When Ti2SiWC4 (space group P3m1) is calculated with PBEsol, the density of electronic states g(E) within roughly 0.2 eV on either side of the Fermi level is 0.267 states/eV per atom, the Voigt–Reuss–Hill shear modulus is 60.83 GPa, the Young's modulus (Voigt–Reuss–Hill average) is 165.7 GPa, the elastic tensor component C11 is 311.8 GPa, the elastic tensor component C12 is 139.8 GPa and the elastic tensor component C13 is 139.4 GPa. When Sr2CuPd3P4 (space group #115) (-1.5% biaxial strain in the (001) plane) is calculated with r2SCAN, the unit-cell edge length a is 4.218 Å, the cell parameter along the c axis is 9.923 Å, the volumetric mass density is 6.414 g/cc, the nearest-neighbor distance averaged over all atoms is 2.599 Å, the minimum first-shell distance around P is 2.416 Å and the maximum distance from P to its first-shell neighbors is 2.481 Å. We ran vdW-DF on TlZnI3 (space group #12) and found that its directionally averaged hole effective mass (harmonic mean) is 0.984 m_0. We ran r2SCAN on Nb4AlGeC2 (space group P-6m2) and found that its E_form is -0.61 eV per atom. We ran PBEsol+SOC on MoRu4Ge3 (space group #139) and found that its magnetization M is 0.19 μB per atom. When TaNb2MoCo8 (space group P3m1) (at 2.5 GPa) is calculated with rev-vdW-DF2, the calculated VBM–CBM gap is 0.00 eV. We ran MACE-MPA-0 (machine-learned potential) on HfTi2C4 (space group #71) (remark: without LO-TO splitting) and found that its ω_max(Γ) is 795 cm^-1. We ran r2SCAN+D3(BJ) on C6H4ClN3 (space group #43) (remark: doubtful) and found that its average electron effective mass is 2.92 m_0. We ran r2SCAN+rVV10 on Th2NAsO (space group #1) and found that its E_form is -2.58 eV per atom. When K2MnF5 (space group #123) is calculated with PET-OMat-S (machine-learned potential) (remark: not the ground state), the bulk modulus B is 22 GPa. When Ir2Al3 (space group #139) is calculated with revTPSS, the density of electronic states g(E) within roughly 0.2 eV on either side of the Fermi level is 0.610 states/eV per atom. When 6H-BaRuO3 is calculated with SevenNet-l3i5 (machine-learned potential), the average volume per atom is 13.8 Å3/atom. In the lab, BaRuO3 (R-3m) shows a volume of 13.78 Å³/atom (diffraction). We ran evGW0@r2SCAN on La2ScInO6 (space group #14) and found that its calculated VBM–CBM gap is 5.73 eV. We ran r2SCAN on MnFe2Ni8 (space group C2/m) (+3.6% uniaxial strain along [100]) and found that its density of electronic states g(E) within roughly 0.4 eV on either side of the Fermi level is 0.759 states/eV per atom, its electron spin polarization in an energy window around E_F is -60.87 % and its maximum spin magnetic moment on a single atom is 3.576 μ_B. When RuCo3GeSi3 (space group #146) is calculated with LDA, the magnetization M is 0.07 μB per atom. When Si2CN4 (space group #41) is calculated with SevenNet-l3i5 (machine-learned potential), the average volume per atom is 13.4 Å3/atom.